Computed values

Compound	Symmetry	System	Functional	Remark	Result	measured
barium iron tin oxide Ba3Fe2SnO9	P-3m1, No. 164	-	M06-SX	-	maximum spin magnetic moment on a single atom 3.910 μ_B	-
francium copper chloride Fr2CuCl5	P4/mmm, No. 123	+1.5% biaxial strain in the (001) plane	HSE	doubtful: the k-mesh, or the interpolation on it, may be too coarse	maximum spin magnetic moment on a single atom 0.403 μ_B	-
GdS2	P21/c	-	r2SCANh	-	maximum spin magnetic moment on a single atom 6.797 μ_B	-
Cu4MnSi2S7	C2, No. 5	-	LDA	-	maximum spin magnetic moment on a single atom 4.025 μ_B	-
ordered Hf0.8Zr0.2Co	P4/mmm, No. 123	-	optB88-vdW	-	maximum spin magnetic moment on a single atom 0.766 μ_B	-
FePbTeO6	P-31c, No. 163	-	r²SCAN	-	maximum spin magnetic moment on a single atom 1.789 μ_B; relative energy E_rel (reference: P312 ordering) -0.875 meV per atom	-
CrIr5 intermetallic	Cmmm, No. 65	spins parallel	WC	-	maximum spin magnetic moment on a single atom 1.233 μ_B	-
nickel rhodium fluoride NiRhF6	R-3, No. 148	-	OFR2	-	maximum spin magnetic moment on a single atom 1.734 μ_B	-
calcium manganese zinc fluoride CaMnZnF6	P312, No. 149	-	r²SCAN	-	maximum spin magnetic moment on a single atom 4.613 μ_B	-
copper(I) ferrite	P63/mmc, No. 194	spins parallel	HSE	-	maximum spin magnetic moment on a single atom 1.038 μ_B	CuFeO2 (R-3m): ordered moment = 4.4 μB (for Fe, by neutron diffraction)
HfCrRuAl intermetallic	F-43m, No. 216	spins up-up-down-down	LDA	-	maximum spin magnetic moment on a single atom 2.321 μ_B; total energy with respect to the solution started from parallel spins 150.3 meV per Cr atom	-
Na2CaMnP2O8	P-3m1	-	HSE	-	maximum spin magnetic moment on a single atom 4.603 μ_B	-
barium indium vanadium fluoride BaInVF6	P3m1, No. 156	spins parallel	LDA	-	maximum spin magnetic moment on a single atom 1.798 μ_B	-
lithium zinc nickel fluoride Li2ZnNiF7	Ima2, No. 46	-	PBE+U	-	maximum spin magnetic moment on a single atom 2.310 μ_B	-
spinel copper thiochromite	-	started as I41/amd	HSEsol	-	maximum spin magnetic moment on a single atom 3.030 μ_B	-
barium osmium fluoride BaOsF6	R-3m, No. 166	at 5 GPa	rMS-RPBEl	-	maximum spin magnetic moment on a single atom 1.610 μ_B	-